Simulation summary

Compound, Space group, System, Functional, Remark, Result, measured
cubic perovskite MoBaO3, -, "+1% [001] uniaxial strain, lateral dimensions fixed", WC, -, "density of states within about 0.2 eV of the Fermi energy 0.375 states/eV per atom; E_strained − E_unstrained 1.196 meV atom⁻¹; σ (uniaxial, tension positive) 3.034 GPa", -
CuPd2Zn, #225, -, r2SCAN meta-GGA, -, a-axis lattice constant 6.001 Å; mass density 10.51 g/cc; average nearest-neighbor distance ⟨dNN⟩ 2.598 Å; shortest Cu–neighbor distance in the first coordination shell 2.598 Å; largest Cu–ligand distance in the first coordination shell 2.598 Å, -
CsCl-type InNi, -, -, HSE06 hybrid DFT, -, density of states within about 0.4 eV of the Fermi energy 0.349 states/eV per atom, -
Sn2Li2AgCsS4, #8, -, r2SCAN meta-GGA, -, "theoretical direct gap Eg,dir 2.162 eV", -
Hf2SiB6, #191, -, DFT (PBEsol), -, "stiffness matrix element C33 312.1 GPa; stiffness matrix element C44 184.7 GPa; isotropic Poisson ratio (VRH) 0.182; polycrystalline P-wave velocity 6.936 km/s; speed of sound (shear waves, polycrystal) 4.323 km/s; Debye temperature ΘD from the average sound velocity 668.8 K", -
Lu6P3TeSe2, #12, -, r2SCAN meta-GGA, -, average Lu-site bond length (6 nearest neighbors) 2.826 Å, -
SrBa3Si8, #155, -, r2SCAN meta-GGA, -, mass density 4.021 g/cc; average nearest-neighbor distance ⟨dNN⟩ 2.736 Å; a-axis lattice constant 9.439 Å; c 11.63 Å; mean separation ⟨d⟩ between barium and its 8 closest neighbors 3.387 Å; mean separation ⟨d⟩ between strontium and its 8 closest neighbors 3.334 Å, -
LiKGeF6, #149, -, DFT (PBEsol), -, "stiffness matrix element C33 42.06 GPa; stiffness matrix element C44 15.19 GPa; isotropic Poisson ratio (VRH) 0.285; polycrystalline P-wave velocity 4.066 km/s; speed of sound (shear waves, polycrystal) 2.228 km/s; Debye temperature ΘD from the average sound velocity 303.2 K", -
Al3InP3Sb, #25, +1.5% biaxial strain parallel to (001), HSE06 hybrid DFT, -, largest Sb–ligand distance in the first coordination shell 2.618 Å; lattice strain perpendicular to the (001) planes -1.535 %, -
InTi2O, #194, -, HSE06 hybrid DFT, -, incompressibility 154 GPa, -
MgWO4, I41/a, -, HISS, -, "theoretical direct gap Eg,dir 5.273 eV", "MgWO4 (wolframite, P2/c): band gap 4.06 eV (direct, optical absorption)"
Zn2SrBaO2S2, #156, -, DFT (PBEsol), without LO-TO splitting, highest Γ-point phonon frequency 598 cm-1, -
PbP2Te4, #166, -, MS-B86bl, -, me* 0.10 m0, -
Pt2RhSc, #123, -, HSE06 hybrid DFT, -, Debye temperature ΘD from the average sound velocity 371.5 K, -
Zn3HgCdS5, #160, -, PET-OMat-S+D3(BJ) (machine-learned potential), -, formation energy -0.67 eV/atom, -
VPt2, Cmcm, -, BLYP, doubtful: it includes the strain energy of another functional's geometry, formation energy -0.41 eV/atom, "VPt2 (Immm): formation enthalpy -111.6 kJ/mol, or -0.3856 eV/atom (direct synthesis calorimetry at 1473 K)"
Nb5MoN6, #189, -, DFT-LDA, -, density of states within about 0.4 eV of the Fermi energy 0.221 states/eV per atom, -
Ga6N5As, #157, -, GFN1-xTB (tight binding), -, G_VRH 46.16 GPa; Young's modulus E in the Hill approximation 117.1 GPa; stiffness matrix element C11 152.9 GPa; stiffness matrix element C12 55.36 GPa; stiffness matrix element C13 43.01 GPa; stiffness matrix element C33 168.0 GPa, -
Mo3Ni, Pm-3n, -, r2SCAN meta-GGA, -, incompressibility 265 GPa, -
Bi2Cu2O2SSe, #99, -2.4% uniaxial strain parallel to [001], MACE-MPA-0+D3(BJ) (machine-learned potential), -, volume per atom 16.2 A^3/atom, -
BeLiP, #129, -0.75% uniaxial strain parallel to [001], GW (G0W0@PBE), -, "theoretical direct gap Eg,dir 2.408 eV", -
Al2InNP2, #8, -, r2SCAN meta-GGA, -, theoretical band-gap energy 0.46 eV, -
ZnMg3O4, #221, -1% biaxial strain parallel to (001), N12-SX, -, "theoretical direct gap Eg,dir 5.635 eV", -
CuTiHf, #107, -, DFT (PBEsol), -, "stiffness matrix element C13 109.4 GPa; stiffness matrix element C33 178.1 GPa; stiffness matrix element C44 79.12 GPa; isotropic Poisson ratio (VRH) 0.306; polycrystalline P-wave velocity 4.662 km/s; speed of sound (shear waves, polycrystal) 2.465 km/s", -
Mg2Ge2PSb3, #5, -, r2SCAN+D3(BJ), -, formation energy -0.17 eV/atom, -
Au2Pt3, #166, shear strain of +1.5% between the [11-20] and [0001] directions, EAM (force field), without LO-TO splitting, highest Γ-point phonon frequency 152 cm-1, -
Zn3Cu2PtZr3, #189, -, r2SCAN meta-GGA, doubtful: it relaxed to a cell whose proportions differ from the given one's by over 8%, formation energy -0.45 eV/atom, -
AlNiCoTi, #47, -, DFT (PBEsol), -, "isotropic Poisson ratio (VRH) 0.325; polycrystalline P-wave velocity 6.580 km/s; speed of sound (shear waves, polycrystal) 3.351 km/s; Debye temperature ΘD from the average sound velocity 486.0 K", -
CsCl-type calcium oxide, -, -, DFT (PBEsol), -, "relative permittivity εr (electronic contribution, averaged over directions) 4.579; directionally averaged long-wavelength refractive index 2.140; optical birefringence (extraordinary minus ordinary) 0.000", "CaO (Fm-3m): electronic permittivity 3.28 (square of refractive index), refractive index 1.838 (free lime in clinker)"
InLuSe2, #160, -, PET-OMAD-S (machine-learned potential), without LO-TO splitting, highest Γ-point phonon frequency 160 cm-1, -
Pb2SeTe, #25, -, PBEsol0, -, theoretical band-gap energy 1.47 eV, "PbSe0.5Te0.5 (alloy, Fm-3m): band gap 0.3 eV (300 K, optical gap)"
Hf3SSe5, #157, -, PET-OMAD-S+D3(BJ) (machine-learned potential), -, formation energy -1.37 eV/atom, -